First-principles data

Task: estimate the HSE06@PBE result for In2GaAlS6 (space group P-6m2) (at 2 GPa).
Answer: calculated smallest direct gap 1.199 eV

Task: estimate the PBEsol result for cesium strontium chloride (space group Cmcm) (+1.5% (100) biaxial strain, out-of-plane dimension fixed).
Answer: hole mass (harmonic mean over directions) 1.784 m_e, energy relative to the unstrained cell 1.026 meV/atom and mean in-plane stress, positive in tension 0.725 GPa

Measurements on unstrained Au6Cs4S5 (P31m) find a volume of 32.04 Å³/atom (diffraction).
Q: What does PBEsol give for Au6Cs4S5 (space group P31m) (+4.5% (0001) biaxial strain)?
A: The volume is 33.6 Å³/atom.

Q: What does PBE give for HgMgB4C4 (space group P2/m) (lattice fixed to that of MgCdB4C4) (remark: doubtful)?
A: The density of states within about 0.2 eV of the Fermi level is 0.077 states/eV per atom.

Measurements on unstrained GaInO3 (β-Ga2O3 type, C2/m) find a band gap of 3.3 eV (approximate).
Task: estimate the PBE result for GaInO3 II (-1% (0001) biaxial strain).
Answer: calculated band gap 1.67 eV

Q: What does AM05 give for PtCr3 (space group P63/mmc) (remark: doubtful: it includes the strain energy of another functional's geometry)?
A: The energy relative to the Pm-3n structure is 16.76 meV/atom.

Task: estimate the r2SCAN result for SnPb3I8 (space group P3m1) (remark: doubtful: it includes the strain energy of another functional's geometry).
Answer: formation energy -0.87 eV/atom

Task: estimate the PBEsol result for PbGaAg4Mn2 (space group R-3m) (remark: doubtful: it includes the strain energy of another functional's geometry).
Answer: formation energy 0.26 eV/atom

Task: estimate the SevenNet-0 (machine-learned potential) result for Zn3MgO4 (space group Pm-3m).
Answer: formation energy -1.69 eV/atom

In the lab, NbCoO4 (C2/m) at ambient pressure shows a volume of 11.76 Å³/atom (diffraction).
Q: What does CHGNet 0.3.0 (machine-learned potential) give for NbCoO4 (space group Cmmm) (P = 5 GPa)?
A: The volume is 10.4 Å³/atom.

Q: What does r2SCAN give for Sn2Cu3Ni3 (space group Pmm2) (remark: doubtful: it includes the strain energy of another functional's geometry)?
A: The formation energy is -0.06 eV/atom.

Task: estimate the r2SCAN result for Mn2Zr (space group Fd-3m) (remark: doubtful).
Answer: density 7.414 g/cm³, mean distance to the nearest neighbour 2.661 Å, lattice constant a 7.116 Å and mean distance from the Mn site to its 6 nearest neighbours 2.516 Å